DFT results

Pb₂Pt₃Se₆ (P3m1) by HSE06 → volume 25.8 Å³/atom
Br₆HfRb₂ (P3̄m1) by r2SCAN+rVV10 → volume 32.5 Å³/atom
Cs3NaSe2 (Cmcm) by r2SCAN → volume 45.4 Å³/atom
BaO₂Sr (I4₁/amd) by HSE06 → volume 19.1 Å³/atom
BBeZr (P6̄m2) by PBEsol → volume 11.5 Å³/atom
B₂O₆Te (P3̄) by r2SCAN+rVV10 → volume 10.5 Å³/atom
P₇Sb₁₂Sn₂ (P3̄) by r2SCAN → volume 26.6 Å³/atom
OV (P6₃/mmc) by r2SCAN → volume 9.7 Å³/atom [measured: OV (Fm-3m): volume = 8.57 Å³/atom (diffraction)]
Ca₄InP₆Rh₆ (Im3̄m) by PBEsol → volume 16.6 Å³/atom
Cl₃H₂Li (C2/c) by r2SCAN → volume 17.7 Å³/atom
BiTaO4 (C2/c) by vdW-DF-cx → volume 13.9 Å³/atom [measured: BiTaO4 (Pnna): volume = 13.72 Å³/atom (diffraction)]
RbSeH (P4/nmm) by r2SCAN+rVV10 → volume 25.4 Å³/atom